Computed values

PBE gives Pt₂PdCoSi₄ (Pm) a density of states within about 0.2 eV of the Fermi level of 0.280 states/eV per atom.
PBE gives hcp Ag a lowest optical phonon at the zone centre (negative if imaginary) of 65.84 cm⁻¹.
r2SCAN+SOC predicts that CdTe (-1% uniaxial strain along [111]) has an energy relative to the unstrained cell of 0.549 meV/atom and a uniaxial stress, positive in tension of -0.499 GPa.
SCAN predicts that TiCrC (R3m) has a volume of 11.2 Å³/atom.
GFN1-xTB (tight binding) predicts that In₂AlP₂As (I-4m2) has a shear modulus (Hill average) of 22.71 GPa, a Young's modulus (Hill average) of 61.08 GPa, an elastic constant C11 of 103.9 GPa, an elastic constant C12 of 40.78 GPa, an elastic constant C13 of 55.01 GPa and an elastic constant C33 of 81.29 GPa.
PBE+U gives BaCr₄O₉ (P-6c2) a computed gap between filled and empty bands at the mesh's k-points, which can be wider than the band gap (0 if under 0.1 eV) of 0.00 eV.
PBE+D3(BJ) predicts that beta-GaSe (P63/mmc) (at 1.5 GPa) has a change in volume of -4.274 %.
PBEsol predicts that strontiofluorite (SrF₂) (+2% biaxial strain in the (110) plane) (remark: without LO-TO splitting) has a top optical phonon of 282 cm-1. Measurements on unstrained SrF2 (fluorite, Fm-3m) find a highest zone-centre phonon of 383 cm⁻¹ (300 K).
PBE predicts that an atomically thin sheet of AgGaSeTe (remark: doubtful) has a work function of 5.18 eV.
LDA gives AgIn (P4/mmm) (+3.6% biaxial strain in the (001) plane, other dimensions held) a density of states within about 0.2 eV of the Fermi level of 0.361 states/eV per atom, a mean Fermi velocity of 11.56 10⁵ m/s, an energy relative to the unstrained cell of 26.98 meV/atom and a mean in-plane stress, positive in tension of 5.497 GPa.
r²SCAN predicts that an atomically thin sheet of GeSe₂ has an electron affinity of 5.72 eV.
LAK predicts that Zn₂PBr (P3m1) (remark: doubtful) has a hole mass (harmonic mean over directions) of 0.313 m_e.
PBEsol predicts that SiO2 (Cc) (-3.6% uniaxial strain along [010]) has a volume of 14.8 Å³/atom. Measurements on unstrained SiO2 (Cc) find a volume of 14.74 Å³/atom (diffraction).
PBEsol predicts that WC-type TaN (at 9 GPa) has a density of states within about 0.2 eV of the Fermi level of 0.035 states/eV per atom.
MACE-MPA-0+D3(BJ) (machine-learned potential) predicts that cubic SrZrO₃ has a longitudinal speed of sound in a polycrystal of 7.388 km/s, a transverse speed of sound in a polycrystal of 4.184 km/s and an elastic Debye temperature of 567.4 K.
optB88-vdW gives InNbS4 (P-6m2) (+1% uniaxial strain along [11-20]) a volume of 21.5 Å³/atom.
optB88-vdW predicts that a sheet of ZrWS2Se2 (remark: doubtful) has a density of states within about 0.2 eV of the Fermi level of 0.546 states/eV per atom.
r²SCAN gives GaVC₂ (P3m1) (+1% biaxial strain in the (0001) plane) (remark: doubtful: the average over energy may be far from the value at the Fermi level itself, and can even change the other way) a density of states within about 0.4 eV of the Fermi level of 0.319 states/eV per atom.
PBEsol predicts that Bi3SbSe3Te3 (Cm) (+3% biaxial strain in the (001) plane, other dimensions held) has a computed band gap of 0.17 eV.
SevenNet-0 (machine-learned potential) predicts that CrBiO₄ (Cmcm) has a lowest optical phonon at the zone centre (negative if imaginary) of -142.7 cm⁻¹.
LDA gives Ti₃VSi₄ (Pm) (at 20 GPa) a computed band gap of 0.00 eV.
PBE predicts that an atomically thin sheet of Hf₄PtS₈TeSe (+2.25% biaxial strain in its plane) has an energy relative to the unstrained cell of 9.199 meV/atom and a mean in-plane stress, positive in tension of 1.640 N/m.
PBE gives NbW2Mo (Pm) (+0.75% uniaxial strain along [100]) a volume of 16.5 Å³/atom.
PBE predicts that Ga₅P₂As₂Sb (I-4m2) has a volume of 23.9 Å³/atom.